First-principles data

Q: What does DFT (r2SCAN) give for triclinic ZnThWO₆ (P1̄)?
A: The calculated band gap is 3.11 eV.

Task: estimate the HSEsol result for tetragonal KNaCdTe₂ (P4̄m2).
Answer: calculated band gap 2.09 eV

Q: What does r2SCANh give for orthorhombic Ba₂CdAs₂ (Cmc2₁)?
A: The calculated band gap is 1.18 eV.

Q: What does DD-r2SCANH with spin-orbit coupling give for vacancy-ordered double perovskite rubidium hexachloropalladate (Fm3̄m)?
A: The calculated band gap is 3.27 eV.

Q: What does hybrid DFT (HSE06) give for monoclinic Pt₂ThO₆ (P2₁/m)?
A: The calculated band gap is 2.94 eV.

Q: What does DFT (PBE) give for Ge3Ir2S3 (R-3) (no spin)?
A: The calculated band gap is 0.15 eV.

Q: What does hybrid DFT (HSE06) give for perovskite KNiF3 (Pm-3m)?
A: The calculated band gap is 6.19 eV.
Measurements on KNiF3 (Pm-3m) find a band gap of 6.2 eV (cubic perovskite, approximate value).

Q: What does DD-r2SCANH with spin-orbit coupling give for cubic Cs₂ThBr₆ (Fm3̄m)?
A: The calculated band gap is 6.61 eV.

Q: What does hybrid DFT (HSE06) give for monoclinic TlRu(SO₄)₂ (C2/m)?
A: The calculated band gap is 2.34 eV.

Q: What does DFT (PBE) give for CdZn4S5 (I-4)?
A: The calculated band gap is 1.76 eV.
Experimentally, CdZn4S5 (alloy, F-43m) has a band gap of 3.25 eV (film, 190 nm, optical absorption).

Task: estimate the DFT (r2SCAN) result for orthorhombic SrZrTiO₅ (Pmn2₁).
Answer: calculated band gap 2.94 eV

Task: estimate the DFT (r2SCAN) result for CoBeSi (Pnma).
Answer: calculated band gap 0.00 eV

Task: estimate the hybrid DFT (HSE06) result for NaAsSe2 (Cc).
Answer: calculated band gap 1.85 eV
Experiment gives NaAsSe2 (gamma, monoclinic Pc) a band gap of 1.87 eV (powder, 300 K, diffuse reflectance).

Task: estimate the hybrid DFT (HSE06) result for orthorhombic Na₂CuTaSe₄ (I222).
Answer: calculated band gap 2.61 eV

Task: estimate the hybrid DFT (HSE06) result for orthorhombic Cs₂Sn₂IBr₅ (Pmc2₁).
Answer: calculated band gap 1.13 eV
As measured, Cs2Sn2IBr5 (alloy, Pm-3m) has a band gap of 1.71 eV (diffuse reflectance).

Q: What does DFT (r2SCAN) give for tetragonal Sc₂IrGa₈ (P4/mmm) (spin-restricted)?
A: The calculated band gap is 0.00 eV.